{"compound": "monoclinic Ge4C", "space_group": "C2/m", "method": "DFT-PBE", "mean density of states in a window of roughly ±0.2 eV centred on EF [states/eV per atom]": 0.076}
{"compound": "LuYAl2O6", "space_group": "R32", "method": "DFT-PBE", "remark": "doubtful: it includes the strain energy of another functional's geometry", "formation enthalpy [eV/atom]": -3.21}
{"compound": "wurtzite InAs", "space_group": "P63mc", "system": "+1% biaxial strain in the (11-20) plane", "method": "PBE+D3", "energy relative to the unstrained structure [meV atom⁻¹]": 1.738, "⟨σ∥⟩ (tension positive) [GPa]": 0.978}
{"compound": "monoclinic Ba2SrTi3O9", "space_group": "Cm", "system": "+1% biaxial strain in the (001) plane", "method": "DFT-PBE", "energy relative to the unstrained structure [meV atom⁻¹]": 1.755, "⟨σ∥⟩ (tension positive) [GPa]": 2.449}
{"compound": "rhombohedral ordered Ga0.6Al0.4As", "space_group": "R3m", "method": "DFT-r2SCAN", "calculated minimum direct band gap [eV]": 1.342, "measured": "Ga0.6Al0.4As (alloy, F-43m): band gap = 1.92 eV (film, 296 K, band-edge photoluminescence peak energy, composition by AES)"}
{"compound": "tetragonal SrNbO3", "space_group": "P4/mbm", "system": "-0.8% uniaxial strain along [001]", "method": "DFT (LDA)", "mean density of states in a window of roughly ±0.2 eV centred on EF [states/eV per atom]": 0.241, "energy relative to the unstrained structure [meV atom⁻¹]": 0.773, "applied uniaxial stress (σ > 0 for tension) [GPa]": -2.548}
{"compound": "rhombohedral GeSe", "method": "HSE06@PBE", "remark": "doubtful: the step to a band edge, which was taken from another method's bands, may not hold here", "calculated band gap [eV]": 0.29, "measured": "GeSe (orthorhombic, Pnma): band gap = 1.16 eV"}
{"compound": "Nb3Mo3PtAl", "space_group": "R3", "method": "SCAN", "calculated band gap [eV]": 0.00}
{"compound": "corundum-type In2O3", "space_group": "R-3c", "method": "r2SCAN+D4", "remark": "doubtful: it includes the strain energy of another functional's geometry", "relative energy vs. the Ia-3 polymorph [meV atom⁻¹]": 18.18}
{"compound": "orthorhombic BaAg2TiSe4", "space_group": "I222", "system": "-2% biaxial strain in the (010) plane", "method": "DFT-PBEsol", "a [angstrom]": 6.482, "cell length b [angstrom]": 7.686, "c lattice constant [angstrom]": 8.219, "crystal density [g/cm^3]": 5.814, "mean distance to the closest neighbouring atom [angstrom]": 2.545, "shortest center-to-vertex distance in the Se coordination polyhedron [angstrom]": 2.397}
{"compound": "Al2B2N3As", "space_group": "Amm2", "method": "PET-OMAD-S (machine-learned potential)", "lowest zone-center optical phonon frequency (negative if imaginary) [1/cm]": -284.2}
{"compound": "trigonal NbWMo", "space_group": "P3m1", "system": "at 4 GPa", "method": "PW91", "mean atomic volume [Å3/atom]": 16.3}
{"compound": "rhombohedral InB4As5", "space_group": "R3m", "method": "rev-vdW-DF2", "mean density of states in a window of roughly ±0.2 eV centred on EF [states/eV per atom]": 0.207}
{"compound": "monoclinic Rb4Fe3O6", "space_group": "C2/m", "method": "PBE+U", "largest atomic spin magnetic moment [μB]": 3.460}
{"compound": "Cu3Au-type CrPt3", "method": "optB88-vdW", "mean atomic volume [Å3/atom]": 15.1, "measured": "volume = 14.52 Å³/atom (diffraction)"}
{"compound": "Ta2Nb4AsP5", "space_group": "Cm", "system": "-1% uniaxial strain along [010]", "method": "PET-MAD-S 1.6 (machine-learned potential)", "energy relative to the unstrained structure [meV atom⁻¹]": 1.137, "applied uniaxial stress (σ > 0 for tension) [GPa]": -2.241}